Computed values

In4Al2P5Sb (Pm), -4.5% uniaxial strain along [001], other dimensions held by PBE+D3(BJ) -> hole mass (harmonic mean over directions) 0.212 m_e, energy relative to the unstrained cell 20.36 meV/atom, uniaxial stress, positive in tension -5.869 GPa
MgCdZnS3 (P3m1) by MS2 -> hole mass (harmonic mean over directions) 0.509 m_e
wurtzite magnesium telluride, +2% biaxial strain in the (11-20) plane, other dimensions held by SCAN -> calculated smallest direct gap 2.827 eV [experimental value: unstrained MgTe (β, wurtzite, P63mc): band gap 3.49 eV (direct)]
In2AsSb (P-4m2) by PBE -> formation energy -0.16 eV/atom
Sb2SSeI2 (Pmn2_1) by HSE06@PBE -> calculated band gap 2.10 eV
GaAl2PAs2 (P3m1), -1.5% uniaxial strain along [0001] by LDA -> hole mass (harmonic mean over directions) 0.174 m_e
YHF (F-43m), at 12 GPa by r2SCAN -> lowest optical phonon at the zone centre (negative if imaginary) 365.1 cm⁻¹
AlB5N6 (P-62m), +3% biaxial strain in the (0001) plane by PBE+D3(BJ) -> energy relative to the unstrained cell 47.80 meV/atom, mean in-plane stress, positive in tension 26.06 GPa
CuAl3 (P4/mmm) by MACE-MPA-0 (machine-learned potential) -> formation energy -0.09 eV/atom
lead zirconate titanate 50/50 (I4mm) by WC (remark: doubtful: it includes the strain energy of another functional's geometry) -> formation energy -2.45 eV/atom
Pb2HfTiO6 (P4mm) by PBEsol -> lowest optical phonon at the zone centre (negative if imaginary) 38.59 cm⁻¹, mean electronic relative permittivity 6.560, long-wavelength refractive index (mean over directions) 2.561, birefringence (extraordinary less ordinary index) -0.083
NbP (P-6m2) by optB88-vdW -> density of states within about 0.2 eV of the Fermi level 0.296 states/eV per atom, shear modulus (Hill average) 108.9 GPa, Young's modulus (Hill average) 271.9 GPa, elastic constant C11 256.2 GPa, elastic constant C12 111.2 GPa, elastic constant C13 135.9 GPa
Cu2GaAl2 (P3m1), at 6 GPa by MACE-MPA-0 (machine-learned potential) -> volume 14.2 Å³/atom
Sn2CGe (P3m1) by PBEsol -> density 6.179 g/cm³, mean distance to the nearest neighbour 2.315 Å, lattice constant a 3.879 Å, lattice constant c 6.643 Å, mean distance from the Sn site to its first shell of neighbours 2.290 Å
HgSiN2 (R-3m), at 2.5 GPa by r2SCAN+rVV10 -> calculated band gap 0.00 eV
zinc-blende gallium monoarsenide by PBEsol (remark: without LO-TO splitting) -> highest zone-center phonon 263 cm-1 [experimental value: highest zone-centre phonon 268.2 cm⁻¹ (far-infrared ellipsometry)]